| Formula | Space group | Case | Functional | Remark | Result | observed |
|---|---|---|---|---|---|---|
| MgZnO2 | P3m1 | 3 + 3 superlattice | HSE | - | shear modulus (Hill average) 49.56 GPa; Young's modulus (Hill average) 132.4 GPa; Poisson's ratio (Hill average) 0.336; longitudinal speed of sound in a polycrystal 6.870 km/s; transverse speed of sound in a polycrystal 3.414 km/s; elastic Debye temperature 499.9 K | - |
| NiAs-type baria | - | - | r²SCAN | - | shear modulus (Hill average) 29.70 GPa; Young's modulus (Hill average) 78.65 GPa; elastic constant C11 114.3 GPa; elastic constant C12 65.60 GPa; elastic constant C13 35.38 GPa; elastic constant C33 171.2 GPa | BaO (Fm-3m): shear modulus 35.4 GPa |
| BaAgSb | P6$_3$/mmc | - | PET-OMat-S (machine-learned potential) | - | shear modulus (Hill average) 23.52 GPa; Young's modulus (Hill average) 58.24 GPa; elastic constant C11 86.12 GPa; elastic constant C12 27.85 GPa; elastic constant C13 20.29 GPa; elastic constant C33 44.30 GPa | - |
| LaPtCuZn2 | P4/nmm | - | PET-OMAD-S (machine-learned potential) | doubtful: it relaxed to a cell whose proportions differ from the given one's by over 8% | shear modulus (Hill average) 11.94 GPa; Young's modulus (Hill average) 34.32 GPa; elastic constant C11 98.17 GPa; elastic constant C12 84.87 GPa; elastic constant C13 83.50 GPa; elastic constant C33 116.1 GPa | - |
| wurtzite gallium monophosphide | P6$_3$mc | - | r²SCAN | - | shear modulus (Hill average) 58.13 GPa; Young's modulus (Hill average) 143.1 GPa; elastic constant C11 173.8 GPa; elastic constant C12 54.94 GPa; elastic constant C13 34.51 GPa; elastic constant C33 202.4 GPa | GaP (F-43m): shear modulus 55.3 GPa (isotropic average of measured elastic constants), Young's modulus 142 GPa |
| zincite (zinc monoxide) | - | - | rigid-ion Morse (force field) | - | shear modulus (Hill average) 39.18 GPa; Young's modulus (Hill average) 108.2 GPa; elastic constant C11 213.2 GPa; elastic constant C12 140.1 GPa; elastic constant C13 121.1 GPa; elastic constant C33 178.0 GPa | shear modulus 46.8 GPa (zincite, 298 K, isotropic average), Young's modulus 126 GPa (wurtzite, single crystal, average computed from measured stiffnesses), C11 209.7 GPa (zincite, single crystal, 298 K), C12 121.1 GPa (single crystal), C13 101.3 GPa (hexagonal, single crystal, 293 K, ultrasonic), C33 217 GPa (hexagonal) |
| YScN$_2$ | P4/mmm | superlattice with 1/1 periodicity | PET-OMat-S (machine-learned potential) | - | shear modulus (Hill average) 130.3 GPa; Young's modulus (Hill average) 311.3 GPa; Poisson's ratio (Hill average) 0.195; longitudinal speed of sound in a polycrystal 8.228 km/s; transverse speed of sound in a polycrystal 5.065 km/s; elastic Debye temperature 703.4 K | - |
| CaF2-type platinum dialuminide | - | - | SevenNet-l3i5 (machine-learned potential) | - | shear modulus (Hill average) 11.55 GPa; Young's modulus (Hill average) 33.64 GPa; elastic constant C11 137.9 GPa; elastic constant C12 125.3 GPa; elastic constant C44 17.33 GPa; Poisson's ratio (Hill average) 0.457 | - |
| Ta$_2$Te$_2$Se$_3$S$_3$ | Pm | superlattice with 1/1 periodicity | PET-MAD-S 1.6 (machine-learned potential) | - | shear modulus (Hill average) 24.53 GPa; Young's modulus (Hill average) 59.46 GPa; highest zone-centre vibration of the computed cell 364.6 cm⁻¹; Poisson's ratio (Hill average) 0.212; longitudinal speed of sound in a polycrystal 3.216 km/s; transverse speed of sound in a polycrystal 1.944 km/s | - |
| Mg$_2$HgAs$_2$ | P3m1 | - | PET-OMat-S (machine-learned potential) | - | shear modulus (Hill average) 14.17 GPa; Young's modulus (Hill average) 39.02 GPa; elastic constant C11 81.83 GPa; elastic constant C12 50.20 GPa; elastic constant C13 33.18 GPa; elastic constant C33 81.07 GPa | - |
| NbCuNi | Pma2 | superlattice with 2/2 periodicity | SevenNet-l3i5 (machine-learned potential) | - | shear modulus (Hill average) 59.13 GPa; Young's modulus (Hill average) 158.3 GPa; Poisson's ratio (Hill average) 0.339; longitudinal speed of sound in a polycrystal 5.246 km/s; transverse speed of sound in a polycrystal 2.592 km/s; elastic Debye temperature 363.5 K | - |
| Nb$_6$GeSb | P$\bar{4}$m2 | superlattice with 2/2 periodicity | PET-OMat-S (machine-learned potential) | - | shear modulus (Hill average) 56.90 GPa; Young's modulus (Hill average) 152.6 GPa; Poisson's ratio (Hill average) 0.341; longitudinal speed of sound in a polycrystal 5.222 km/s; transverse speed of sound in a polycrystal 2.567 km/s; elastic Debye temperature 327.0 K | - |